First-principles data

Al4Ba (space group I4/mmm, tetragonal), +3% biaxial strain parallel to (001); DFT-LDA; lattice constant a 4.611 Å; lattice constant c 10.92 Å; density 3.508 g/cm³; mean distance to the nearest neighbour 2.837 Å; shortest distance from Ba to its first shell of neighbours 3.516 Å; longest distance from Ba to its first shell of neighbours 3.573 Å; vs observed: unstrained Al4Ba (I4/mmm): density = 3.54 g/cm³ (X-ray density); unstrained Al4Ba (body-centred tetragonal, I4/mmm): a = 4.54, c = 11.16 Å
Cd4SSeTe2 (space group P3m1), +1% uniaxial strain along [0001]; GGA-PBEsol; lattice constant a 4.390 Å; lattice constant c 14.54 Å; density 5.585 g/cm³; mean distance to the nearest neighbour 2.664 Å; shortest distance from Cd to its first shell of neighbours 2.530 Å; longest distance from Cd to its first shell of neighbours 2.822 Å
AgCuGa2Se4 (space group I-4, tetragonal), under 6 GPa pressure; GGA-PBEsol; lattice constant a 5.603 Å; lattice constant c 10.90 Å; density 6.079 g/cm³; mean distance to the nearest neighbour 2.372 Å; shortest distance from Ag to its first shell of neighbours 2.511 Å; longest distance from Ag to its first shell of neighbours 2.511 Å
wurtzite InP (space group P63mc); GGA-PBEsol; lattice constant a 4.145 Å; lattice constant c 6.803 Å; density 4.782 g/cm³; mean distance to the nearest neighbour 2.541 Å; shortest distance from P to its first shell of neighbours 2.541 Å; longest distance from P to its first shell of neighbours 2.548 Å; vs observed: InP (F-43m): density = 4.787 g/cm³ (300 K); InP (P63mc): a = 4.142, c = 6.801 Å (nanostructure, X-ray diffraction)
Rh, under 15 GPa pressure; r²SCAN; lattice constant a 3.745 Å; density 13.01 g/cm³; mean distance to the nearest neighbour 2.648 Å; shortest distance from Rh to its first shell of neighbours 2.648 Å; longest distance from Rh to its first shell of neighbours 2.648 Å; change in volume -4.604 %; vs observed: Rh (ccp, Fm-3m) at ambient pressure: density = 12.41 g/cm³ (293 K); Rh (fcc, Fm-3m) at ambient pressure: a = 3.79 Å (298 K)
SnO2 (space group P42/nmc), at 2 GPa; GGA-PBE; lattice constant a 3.587 Å; lattice constant c 5.469 Å; density 7.112 g/cm³; mean distance to the nearest neighbour 2.048 Å; mean distance from the Sn site to its 4 nearest neighbours 2.048 Å; vs observed: SnO2 (cassiterite, P42/mnm) at ambient pressure: density = 6.9 g/cm³ (specific gravity)
Bi2TiZn (space group P3m1, trigonal); GGA-PBE; lattice constant a 4.377 Å; lattice constant c 7.421 Å; density 7.165 g/cm³; mean distance to the nearest neighbour 2.789 Å; shortest distance from Zn to its first shell of neighbours 2.801 Å; longest distance from Zn to its first shell of neighbours 2.954 Å
Al2AsO8P (space group I-4, tetragonal), -1.2% biaxial strain parallel to (001); GGA-PBEsol; lattice constant a 7.098 Å; lattice constant c 15.09 Å; density 2.515 g/cm³; mean distance to the nearest neighbour 1.636 Å; shortest distance from P to its first shell of neighbours 1.534 Å; longest distance from P to its first shell of neighbours 1.536 Å
C2Ge5Si (space group R3m, rhombohedral); GGA-PBEsol; lattice constant a 3.582 Å; lattice constant c 35.92 Å; density 5.183 g/cm³; mean distance to the nearest neighbour 2.121 Å; shortest distance from C to its first shell of neighbours 1.982 Å; longest distance from C to its first shell of neighbours 2.150 Å
HfO4Zr (space group P-4m2, tetragonal), +3% strain applied along the [001] axis; GGA-PBE; lattice constant a 3.596 Å; lattice constant c 5.412 Å; density 7.918 g/cm³; mean distance to the nearest neighbour 2.060 Å; shortest distance from Hf to its first shell of neighbours 2.055 Å; longest distance from Hf to its first shell of neighbours 2.055 Å
Ge2Bi2Te5 (space group Cm); GGA-PBE; lattice constant a 13.86 Å; lattice constant b 6.198 Å; lattice constant c 9.786 Å; density 6.556 g/cm³; mean distance to the nearest neighbour 2.883 Å; β of the conventional cell 133.6 °; vs observed: Ge2Bi2Te5 (trigonal, P-3m1): density = 7.28 g/cm³ (87 K, calculated from lattice parameters)
BiN4Sc2Ta (space group P-6m2, hexagonal), -1.5% strain applied along the [1-100] axis; GGA-PBE; lattice constant a 3.156 Å; lattice constant c 11.27 Å; density 9.063 g/cm³; mean distance to the nearest neighbour 2.243 Å; shortest distance from Ta to its first shell of neighbours 2.222 Å; longest distance from Ta to its first shell of neighbours 2.253 Å